DFT results

CdZnS2 (space group P3m1) by DFT (PBE) → volume 22.9 Å³ per atom
orthorhombic BaGeO3 by DFT (r2SCAN) → volume 17.1 Å³ per atom
MgAg4Cd2Sn (space group R-3m), -0.5% uniaxial strain along [0001] by DFT (PBE) → volume 19.9 Å³ per atom
InNbO4 (space group P21/c) by DFT (PBE) → volume 11.7 Å³ per atom [experiment: InNbO4 (P2/c): volume = 11.96 Å³/atom (diffraction)]